First-principles data

Formula	Space group	Case	Method	Remark	Cell volume per atom [Å³ per atom]	experiment
Mg3Sr2O5	Immm	+0.8% [001] uniaxial strain	rVV10	-	13.3	-
Pb2CsF5	I4/mmm	-	WC	-	19.0	-
ordered Hf0.75Zr0.25S2	P-3m1	-	HSE06+D3(BJ)	-	21.3	-
In2Al2AsSb3	R3m	-	PBEsol	-	30.2	-
InAuPtSr	R3m	-	SevenNet-l3i5 (machine-learned potential)	-	25.0	-
AlYO3	R-3c	-1.2% isotropic strain within the (0001) plane	r2SCAN	-	9.9	unstrained AlYO3 (P63/mmc): volume = 12.34 Å³/atom (diffraction)
RuSn	P63/mmc	-	PET-OMat-S (machine-learned potential)	-	20.0	-
VMgGe	P4/nmm	-	LDA	-	15.9	-
CuYAs	P-6m2	-	PET-OMat-S (machine-learned potential)	-	19.1	-
Ta2W2Mo	I4mm	+1% uniaxial strain along [100]	PBEsol	-	16.3	-
MoMgN2	P6_3/mmc	+1% [0001] uniaxial strain	r2SCAN	-	9.7	unstrained MoMgN2 (P63/mmc): volume = 9.68 Å³/atom (298 K, diffraction)
AlIn3P3As	Amm2	-1.2% isotropic strain within the (010) plane	CHGNet 0.3.0 (machine-learned potential)	-	25.3	-
Mg3VO4	Cmmm	-	PBEsol	not the ground state	9.5	-
Rh2BaGeP	Fmm2	-	PBEsol	-	20.1	-
anatase-type SnO2	I41/amd	-	SCAN	-	13.6	SnO2 (P42/mnm): volume = 11.92 Å³/atom (diffraction)
La2TeSeO6F2	P1	-	PBEsol	-	19.0	-
Ca2PbSb2	Immm	-	PBEsol	-	29.3	-
HgLiRbF6	P312	-	HSE06	-	17.7	-
BaCdO2	R-3m	-	r2SCAN	-	16.6	BaCdO2 (Pnma): volume = 16.86 Å³/atom (diffraction)
CrSi2	Fddd	+2% biaxial strain in the (001) plane	HSE06	-	11.7	unstrained CrSi2 (P6422): volume = 12.02 Å³/atom (diffraction)
ZnPt2Zr	P4/mmm	-	BLYP	-	17.7	-
SbGa4PAs4	R3m	P = 2 GPa	GFN1-xTB (tight binding)	-	23.9	-
hexagonal GaN	-	-	r2SCAN	-	11.4	volume = 11.52 Å³/atom (diffraction)
InCd2Pt	P4/mmm	-	LDA	-	18.1	-